crystal & space group & system & theory & volume per atom [Å³/atom] & experiment \\
\hline
PdMg & P4/mmm & non-spin-polarized & r2SCAN & 15.7 & PdMg (Pm-3m): volume = 15.78 Å³/atom (diffraction) \\
U₂Pa₅N₁₂ & P1̄ & - & PBE & 14.5 & - \\
CrMnCs₂S₄ & Imm2 & - & r2SCAN & 30.9 & - \\
TaGdBa₂O₆ & Fm3̄m & - & r2SCAN & 15.5 & - \\
BaNiO3-type TiBaS₃ & - & - & r2SCAN & 23.3 & volume = 22.92 Å³/atom (diffraction) \\
TiO₂ & Fd3̄m & - & r2SCAN & 12.2 & TiO2 (P42/mnm): volume = 10.38 Å³/atom (diffraction) \\
AlLi₃ & P6₃/mmc & non-spin-polarized & r2SCAN & 17.4 & - \\
Ta₃Ti₂C₄F & P3m1 & - & r2SCAN+rVV10 & 11.3 & - \\